DFT results

Within PET-MAD-S 1.6 (machine-learned potential), HfTiGe2Si2 (C2) is found to have a V/N of 15.9 Å^3/atom.
copper(II) metasilicate (CuSiO3) (Pmma) was studied in PBE+D3(BJ) (remark: not the ground state), where its V/N equals 11.5 Å^3/atom. Experimentally, CuSiO3 (R-3) has a volume of 15.50 Å³/atom (diffraction).
Within LDA, α-SnO (P4/nmm) is found to have a V/N of 16.9 Å^3/atom. In experiments on it, the volume is 17.46 Å³/atom (diffraction).
sulphur (S) (P3_121) was studied in PBE+D4, where its V/N equals 23.0 Å^3/atom. As measured, S (Fddd) has a volume of 25.78 Å³/atom (diffraction).
ordered In0.75Al0.25As0.625P0.125Sb0.25 (Imm2) was studied in PBE, where its V/N equals 29.1 Å^3/atom.
Within PBE+D3(BJ), diindium tritelluride (In2Te3) (R-3m) is found to have a V/N of 29.8 Å^3/atom. Experiment gives In2Te3 (F-43m) a volume of 35.18 Å³/atom (diffraction).
Within PBE, ordered Mo0.25W0.75O3 (Im-3m) is found to have a V/N of 14.0 Å^3/atom.
Within rigid-ion Morse (force field), thortveitite (scandium pyrosilicate) (C2/m) is found to have a V/N of 11.7 Å^3/atom. As measured, it has a volume of 11.47 Å³/atom (diffraction).
Within MACE-MPA-0 (machine-learned potential), WTiSi4 (P-1) is found to have a V/N of 13.6 Å^3/atom.
Within MACE-MPA-0 (machine-learned potential), CdHgZnTe3 (C2) is found to have a V/N of 34.4 Å^3/atom.
ZnO (F-43m) was studied in PBEsol, where its V/N equals 11.8 Å^3/atom. In experiments on ZnO (P63mc), the volume is 11.80 Å³/atom (diffraction).
Within PBEsol, molybdenum diphosphide (MoP2) (Cmc2_1) is found to have a V/N of 14.4 Å^3/atom.